First-principles data

CoWB (space group Pnma, orthorhombic) by anisotropic Eliashberg theory in PBEsol => Tc (aniso. Eliashberg) 0.0 K
CrSi2-type niobium digermanide by anisotropic Eliashberg theory in PBEsol => Tc (aniso. Eliashberg) 3.6 K [expt.: superconducting temperature 2 K (roughly, by heat capacity, on a single crystal)]